Computed values

Compound; Symmetry; Case; Method; Remark; Result; lab value
monoclinic Bi5SbS3Te6; Cm; 2D slab, 2 layers; HISS+SOC; doubtful; EA 5.00 eV; -
trigonal WMoCrC3; P3m1; neutral W(Mo), 24-atom cell; PBEsol+DMFT; -; "largest long-lived d-shell local moment in the paramagnetic state 0.082 Bohr magnetons; maximum equal-time d-shell moment 1.851 Bohr magnetons"; -
ZrGe5N8; I-4; -; hybrid DFT (HSE06); -; "ρ 5.622 g/cm^3; mean nearest-neighbour distance 1.851 angstrom; cell length a 6.955 angstrom; c-axis length 6.917 angstrom; average nearest-neighbor distance around Zr (CN = 8) 2.631 angstrom; average nearest-neighbor distance around Ge (CN = 8) 2.529 angstrom"; -
tetragonal YRhAu2(100); I4/mmm; 8.0 Å film; DFT (r2SCAN); -; electronic density of states near the Fermi level (within about 0.2 eV) 0.505 states/eV per atom; -
orthorhombic TiV2Mn(100); Immm; 8.8 Å film; DFT (LDA); doubtful: it includes the strain energy of another functional's geometry; specific surface energy 3.08 J m-2; -
BiInO3; Pna21; (100) surface, 8.9 Å film; PBEsol+D3; -; ionisation energy 5.98 eV; -
Mo3B2; P4/mbm; Cr substituting for Mo (12-fold site), 1 in 18; DFT-PBEsol; -; electronic density of states near the Fermi level (within about 0.4 eV) 0.542 states/eV per atom; -
tetragonal AlN(110); P42/mnm; 5.6 Å film; HSE12s; -; computed lowest direct bandgap 3.295 eV; AlN (F-43m): smallest direct gap = 5.93 eV (film, spectroscopic ellipsometry)